Calculated properties

Q: What does DFT (PBEsol) give for Ta3NbFe4Co4Ga4 (P-43m) (at a pressure of 4 GPa)?
A: The DOS within ~0.4 eV of EF is 0.614 states/eV per atom, the spin polarisation near the Fermi level is 49.61 % and the maximum spin magnetic moment on a single atom is 0.562 Bohr magnetons.

Task: estimate the GAM result for MgHf2Ni4Al (P312) (remark: doubtful: it includes the strain energy of another functional's geometry).
Answer: E_form -0.27 eV per atom

Q: What does PET-OMat-S (machine-learned potential) give for Cu2MnHfS4 (I-42m) (+2% biaxial strain in the (010) plane, other dimensions held)?
A: The energy difference ΔE with respect to the unstrained lattice is 7.716 meV/atom and the average of the two in-plane principal stresses (tension taken as positive) is 2.911 GPa.

When unstrained InSb (F-43m) is measured, the volume is 33.85 Å³/atom (diffraction).
Task: estimate the PET-MAD-S 1.6 (machine-learned potential) result for wurtzite InSb (ε_[0001] = +1.2%, uniaxial).
Answer: cell volume per atom 35.2 A^3/atom

Task: estimate the rev-vdW-DF2 result for BiSF (P63mc).
Answer: E_form -1.35 eV per atom

Task: estimate the PET-MAD-S 1.6 (machine-learned potential) result for RaNiCl6 (R-3m).
Answer: elastic stiffness c44 13.82 GPa, Hill-averaged Poisson ratio 0.287, polycrystalline longitudinal sound velocity 3.245 km s⁻¹, polycrystalline shear wave velocity 1.775 km s⁻¹ and Debye temperature derived from elastic moduli 199.7 K

Task: estimate the GW (G0W0@HSE06) result for RbScTe2 (P63/mmc).
Answer: calculated minimum direct band gap 2.783 eV

Experiment gives Fe0.5Ni0.5 (alloy, Fm-3m) a saturation moment per atom of 1.69 μB (experimental value quoted from Swartzendruber et al.).
Task: estimate the HISS result for NiFe (Pm-3m).
Answer: total magnetic moment per atom 2.06 Bohr magnetons per atom

Task: estimate the MACE-MPA-0 (machine-learned potential) result for Rb2Ag2HfSe4 (C222).
Answer: E_form -0.98 eV per atom

Task: estimate the r2SCAN meta-GGA result for PtAu5 (C2/m).
Answer: E_form 0.01 eV per atom

Q: What does HSE06+D3(BJ) give for C6H3F5O3Se (P-1)?
A: The lowest zone-centre optic mode frequency (negative when imaginary) is 18.71 cm^-1.

Task: estimate the LDA (VWN) result for Mo3GaC2 (P63/mmc).
Answer: calculated energy band gap 0.00 eV

Task: estimate the DFT-LDA result for NbSnPtTe6 (R3) (+2% biaxial strain in the (0001) plane).
Answer: calculated energy band gap 0.00 eV

In experiments on Nb2N (hexagonal, P63/mmc), the formation enthalpy is -61.1 kcal/mol.
Q: What does DFT (PBEsol) give for Nb2N (P42/mnm)?
A: The E_form is -0.96 eV per atom.

Measurements on K4CdCl6 (R-3c) find a volume of 28.19 Å³/atom (diffraction).
Task: estimate the r2SCAN meta-GGA result for K4CdCl6 (R-3c).
Answer: cell volume per atom 28.6 A^3/atom

Q: What does HSE06+D3 give for Ga7AlTeSe7 (P3m1) (ε_[1-100] = +0.5%, uniaxial)?
A: The length of lattice vector a is 3.811 Å, the cell parameter along the c axis is 33.09 Å, the ρ is 4.782 g cm⁻³, the average nearest-neighbor distance is 2.468 Å, the shortest center-to-vertex distance in the Te coordination polyhedron is 2.593 Å and the longest Te bond length in the first coordination shell is 2.595 Å.

Q: What does RPA@r2SCAN give for Mo3Rh (Pm-3n) (remark: doubtful: it includes the strain energy of another functional's geometry)?
A: The E_form is 0.00 eV per atom.

Task: estimate the PET-OMat-S (machine-learned potential) result for Sc2S2Te (P-3m1).
Answer: Voigt–Reuss–Hill shear modulus 21.35 GPa, Hill-averaged Young's modulus 57.82 GPa, elastic stiffness c11 91.91 GPa, elastic stiffness c12 57.18 GPa, elastic stiffness c13 50.70 GPa and elastic stiffness c33 94.99 GPa

Q: What does DFT (PBEsol) give for CoNi5Al (I4mm)?
A: The DOS within ~0.2 eV of EF is 1.248 states/eV per atom, the spin polarisation near the Fermi level is -66.30 % and the maximum spin magnetic moment on a single atom is 1.683 Bohr magnetons.

Q: What does PBEsol+DMFT give for VMoWReSe8 (Pmm2)?
A: The largest long-lived d-shell local moment in the paramagnetic state is 0.349 Bohr magnetons, the max. instantaneous d moment is 1.862 Bohr magnetons and the quasiparticle mass enhancement is 1.121.

Q: What does DFT (PBEsol) give for Mg2TaO3 (P-3m1)?
A: The incompressibility is 207 GPa.

Task: estimate the SevenNet-l3i5+D3(BJ) (machine-learned potential) result for Zn4SnGeO8 (C2/m) (remark: without LO-TO splitting).
Answer: highest phonon wavenumber at q = 0 (without LO–TO splitting) 639 cm^-1

Task: estimate the PET-OMAD-S (machine-learned potential) result for TiIrCuAl5 (P3m1) (+3% biaxial strain in the (0001) plane, other dimensions held).
Answer: energy difference ΔE with respect to the unstrained lattice 23.62 meV/atom and average of the two in-plane principal stresses (tension taken as positive) 7.748 GPa

Q: What does HSE06 hybrid DFT give for MgMnSe2 (P4/mmm) (at a pressure of 10 GPa) (remark: not the ground state; doubtful)?
A: The calculated energy band gap is 0.44 eV.